Calculated properties

alpha-lithium nitride by DFT-HSE06 => enthalpy of formation -0.38 eV atom⁻¹; vs experimental value: formation enthalpy = -164 kJ/mol
celestine (strontium sulfate) by DFT-PBE => enthalpy of formation -2.20 eV atom⁻¹; vs experimental value: formation enthalpy = -1452 kJ/mol, or -2.508 eV/atom (high-temperature oxide melt solution calorimetry)
A15 Nb₃Pb by OFR2 => enthalpy of formation 0.05 eV atom⁻¹; vs experimental value: formation enthalpy = -41.6 kJ/mol, or -0.1078 eV/atom (high-temperature direct synthesis calorimetry)
Pb₂MnO₄ (P4̄2₁c) by r²SCAN+U => enthalpy of formation -1.59 eV atom⁻¹
D022 VPt₃ (I4/mmm) by r²SCAN+rVV10, corrected for spin-orbit coupling => enthalpy of formation -0.50 eV atom⁻¹; vs experimental value: formation enthalpy = -110 kJ/mol (direct synthesis calorimetry at 1473 K)
A15 V₃Sn by BLYP => enthalpy of formation 0.08 eV atom⁻¹; vs experimental value: formation enthalpy = -66.9 kJ/mol (cubic, 298 K)
t-zirconium dioxide by BLYP => enthalpy of formation -3.53 eV atom⁻¹; vs experimental value: ZrO2 (monoclinic, P21/c): formation enthalpy = -258.1 kcal/mol
Ni2TiIn (Fm-3m) by DFT-HSE06 => enthalpy of formation -0.36 eV atom⁻¹; vs experimental value: formation enthalpy = -114 kJ/mol (298 K, direct reaction calorimetry)
CsCl-type LuPd by vdW-DF2 => enthalpy of formation -0.95 eV atom⁻¹
titanium tin carbide MAX phase (P6₃/mmc) by HSEsol => enthalpy of formation -0.87 eV atom⁻¹
scacchite (manganese chloride) by BEEF-vdW, with its ensemble's spread => enthalpy of formation -1.35 eV atom⁻¹; vs experimental value: formation enthalpy = -481.3 kJ/mol (hexagonal)
HoNiSb (F-43m) by MS2 => enthalpy of formation -0.91 eV atom⁻¹
srebrodolskite (dicalcium ferrite) by revPBE => enthalpy of formation -1.95 eV atom⁻¹; vs experimental value: formation enthalpy = -511.3 kcal/mol, or -2.4636 eV/atom (298 K)
chalcopyrite zinc germanium phosphide by HSEsol => enthalpy of formation -0.27 eV atom⁻¹; vs experimental value: formation enthalpy = -96.7 kJ/mol
BaFeF4 (Cmc21) by r²SCANh => enthalpy of formation -3.42 eV atom⁻¹
WAl₄ (Cm) by SCAN => enthalpy of formation -0.16 eV atom⁻¹